- Tl2GeBr3Cl2I (Cm): DFT-HSE06 theoretical smallest direct gap 1.667 eV, hole effective mass (harmonic mean over directions) 0.968 m0
- ZnSe (P63mc), -1.6% uniaxial strain along [11-20]: PET-MAD-S 1.6+D3(BJ) (machine-learned potential) mean atomic volume 22 Å³/atom; vs experimental value: unstrained ZnSe (F-43m): volume = 22.76 Å³/atom (diffraction)
- Cs<sub>2</sub>AuBi (Cmcm, #63), +3% (001) biaxial strain: DFT-r2SCAN strain energy 5.637 meV per atom, average in-plane normal stress (+ tensile, − compressive) 0.664 GPa
- Al<sub>2</sub>Pt (Cmc2<sub>1</sub>, #36): DFT-PBEsol density 8.820 g/cm3, nearest-neighbor distance averaged over all atoms 2.578 Å, cell parameter a 3.224 Å, b-axis length 8.461 Å, unit-cell parameter c 6.876 Å, mean distance between the aluminum site and the 12 closest atoms 2.862 Å; vs experimental value: Al2Pt (Fm-3m): density = 7.963 g/cm³ (X-ray)